Simulation summary

[mBEEF] Mg2Si [Fm-3m], biaxially strained by +3% in the (110) plane: volume = 22 Å³ per atom; vs experimental value: unstrained Mg2Si (Fm-3m): volume 21.22 Å³/atom (diffraction)
[HSE06 hybrid DFT] MgNi [P4/mmm]: volume = 14 Å³ per atom
[DFT (PBEsol)] AlGa3P2Sb2 [Cmm2]: volume = 24 Å³ per atom
[GAM] BaS2 [Immm]: volume = 32 Å³ per atom; vs experimental value: BaS2 (C2/c): volume 29.04 Å³/atom (diffraction)
[HSEsol] K3BiSe4 [Cmmm]: volume = 30 Å³ per atom
[DFT-LDA] NaAlS2 [P-3m1]: volume = 17 Å³ per atom
[DFT-LDA] AgAu2Zn [P4/mmm]: volume = 16 Å³ per atom
[r2SCAN meta-GGA] MAX-phase CGeV2, pressurized to 3 GPa: volume = 12 Å³ per atom
[PET-OMat-S+D3(BJ) (machine-learned potential)] rhombohedral Bi2Te3 [R-3m], uniaxial strain ε = -2.4% along [1-100]: volume = 34 Å³ per atom; vs experimental value: unstrained Bi2Te3 (R-3m): volume 33.95 Å³/atom (diffraction)
[r2SCAN meta-GGA] chalcopyrite AgGaS2 [I-42d], biaxially strained by -4.5% in the (001) plane: volume = 21 Å³ per atom; vs experimental value: unstrained AgGaS2 (I-42d): volume 21.15 Å³/atom (diffraction)
[DFT (PBEsol)] Ga2Al5P4Sb3 [R3m], +3% biaxial strain in the (11-20) plane: volume = 25 Å³ per atom
[DFT (PBEsol)] Au4CuMn [P2/m]: volume = 16 Å³ per atom
[r2SCAN meta-GGA] Mg3N4SnSr [Cm]: volume = 14 Å³ per atom
[PET-MAD-S 1.6 (machine-learned potential)] HfN3V2 [P-6m2]: volume = 10 Å³ per atom
[PET-OMat-S (machine-learned potential)] Al2NP [R3m], biaxially strained by -1.5% in the (0001) plane: volume = 15 Å³ per atom
[DFT (PBEsol)] MgSn5 [P-62m], uniaxial strain ε = +0.75% along [0001]: volume = 25 Å³ per atom
[DFT (PBEsol)] AuTiZr2 [P4/mmm], biaxially strained by -1.6% in the (100) plane: volume = 19 Å³ per atom
[HSE06 hybrid DFT] AgAu2LaPd2 [Imm2]: volume = 19 Å³ per atom
[r2SCAN meta-GGA] BC8 Si, biaxially strained by -2% in the (001) plane: volume = 18 Å³ per atom; vs experimental value: unstrained Si (Ia-3): volume 18.26 Å³/atom (diffraction)
[r²SCAN+rVV10] HfTiSe2Te2 [P3m1]: volume = 27 Å³ per atom
[AM05] WZ AlAs, uniaxial strain ε = +2.4% along [0001]: volume = 23 Å³ per atom; vs experimental value: unstrained AlAs (F-43m): volume 22.67 Å³/atom (diffraction)
[vdW-DF3-opt2] MgS2 [Pa-3], biaxially strained by +1% in the (001) plane: volume = 19 Å³ per atom
[SCAN0] ClF5Si2 [I4mm]: volume = 20 Å³ per atom
[vdW-DF3-opt1] AlCl2GaO2 [Pmm2]: volume = 15 Å³ per atom
[MS-PBEl] GePdPt [P4/nmm]: volume = 16 Å³ per atom
[r2SCAN meta-GGA] BaFGeSc [P4/nmm]: volume = 25 Å³ per atom
[DFT (PBEsol)] CoLa2NiRh2 [C2/m], uniaxial strain ε = +1.6% along [010]: volume = 17 Å³ per atom
[r2SCAN meta-GGA] GaMn [P2_13], pressurized to 5 GPa: volume = 14 Å³ per atom
[r²SCAN+D4] MgBe2SeS2 [Cc], -1.2% uniaxial strain along [001]: volume = 18 Å³ per atom
[DFT (PBEsol)] Al4InP3Sb2 [R3m]: volume = 25 Å³ per atom
[optB88-vdW] InS [Fm-3m]: volume = 23 Å³ per atom; vs experimental value: InS (Pnnm): volume 23.29 Å³/atom (diffraction)
[HSE06 hybrid DFT] Nb2Au3 [Fmmm]: volume = 17 Å³ per atom